First-principles data

GGA-PBE predicts that NaInO2 in R-3m (+0.8% biaxial strain in the (0001) plane) has an ε(0) of 11.5.
revPBE predicts that cubic Laves phase HfCr2 has a D(EF) of 0.609 states/eV per atom.
r2SCAN+rVV10 predicts that Mg3Zn2O5 in R-3m (at 8 GPa) has an atomic volume of 9.0 Å3/atom.
LDA predicts that lanthanum scandate (LaScO3) in R-3c, rhombohedral (at 4 GPa) has a calculated band gap of 3.98 eV. In experiments on LaScO3 (Pnma) at ambient pressure, the band gap is 6.0 eV (onset of optical conductivity).
r²SCAN gives Ni2MnIn in Fm-3m an atomic volume of 13.7 Å3/atom. Measurements on it find a volume of 14.01 Å³/atom (diffraction).
GGA-PBEsol gives NaIn2 in I4/mmm (remark: without LO-TO splitting) a top zone-centre optical mode of 151 cm-1.
GGA-PBEsol predicts that Na2CaOF2 in P4/mmm, tetragonal (+1% biaxial strain in the (001) plane) has a strain perpendicular to the (001) plane of -0.336 %.
r²SCAN predicts that rhombohedral potassium niobate has a polycrystalline shear modulus in the Voigt-Reuss-Hill approximation of 46.71 GPa, a VRH-averaged elastic modulus E of 124.7 GPa, an elastic modulus C11 of 237.8 GPa, an elastic modulus C12 of 88.44 GPa, an elastic modulus C13 of 62.72 GPa and an elastic modulus C33 of 233.7 GPa.
GGA-PBEsol predicts that T′-phase lanthanum cuprate (+2.4% uniaxial strain along [110]) (remark: doubtful) has a DOS within ~0.2 eV of EF of 0.134 states/eV per atom and a longitudinal stress in uniaxial tension (+) or compression (−) of 5.965 GPa.
r²SCAN predicts that Cu4SnP4 in P-43m, cubic has a DOS within ~0.2 eV of EF of 0.463 states/eV per atom.
GGA-PBEsol gives ordered Si0.5Ge0.5 in P63mc, hexagonal a lattice parameter a of 3.920 angstrom, a length of lattice vector c of 12.87 angstrom, a mass per unit volume of 3.905 g/cm^3, a mean nearest-neighbour distance of 2.397 angstrom, a min. Si–1NN distance of 2.383 angstrom and a largest Si–ligand distance in the first coordination shell of 2.422 angstrom.
r2SCAN+rVV10 predicts that Pb3ZrTi2O9 in Cmm2, orthorhombic (+4.5% shear strain between [010] and [100]) (remark: doubtful) has an electron effective mass m* of 1.22 m_0.
r2SCAN+rVV10 predicts that 3R-tantalum disulfide (at 0.5 GPa) has an atomic volume of 19.4 Å3/atom. In the lab, TaS2 (Fmm2) at ambient pressure shows a volume of 35.06 Å³/atom (diffraction).
SevenNet-0 (machine-learned potential) predicts that Ba2NbZrO6 in P4/mmm, tetragonal has an atomic volume of 14.9 Å3/atom.
PW91 predicts that a two-dimensional structure of tungsten diselenide (WSe2) (on the lattice of TiSe2) has a DOS within ~0.2 eV of EF of 0.397 states/eV per atom.
GGA-PBE predicts that Rb4Pd3Ni3S8 in C2, monoclinic (remark: doubtful) has an electron effective mass m* of 1.07 m_0.